Compound & Symmetry & Case & Functional & Result & measured \\
\hline
HfTiV2C2N2 & P4/mmm & 1 + 1 superlattice & PET-OMat-S (machine-learned potential) & elastic stiffness coefficient c$_{44}$ 167.4 GPa; ν (Hill average) 0.226; polycrystalline longitudinal sound velocity 8.042 km/s; S-wave velocity of the polycrystalline material 4.787 km/s; θ$_D$^el 728.6 K & - \\
2H-WSe2 & P63/mmc & - & PET-OMat-S+D3(BJ) (machine-learned potential) & elastic stiffness coefficient c$_{44}$ 16.69 GPa; ν (Hill average) 0.233 & WSe2 (2H, P63/mmc): C44 = 18.6 GPa (few layers, 300 K, Raman spectroscopy with linear chain analysis) \\
Fe$_4$PdPtNi$_2$ & P4/mmm, No. 123 & 1/1 superlattice & PET-OMat-S (machine-learned potential) & elastic stiffness coefficient c$_{44}$ 112.3 GPa; ν (Hill average) 0.274; polycrystalline longitudinal sound velocity 5.098 km/s; S-wave velocity of the polycrystalline material 2.843 km/s; θ$_D$^el 405.4 K & - \\
Ru$_2$IrNi & I4/mmm, No. 139 & - & MACE-MPA-0 (machine-learned potential) & elastic stiffness coefficient c$_{44}$ 215.2 GPa; highest Γ-point phonon frequency of the simulation cell 176.2 1/cm & - \\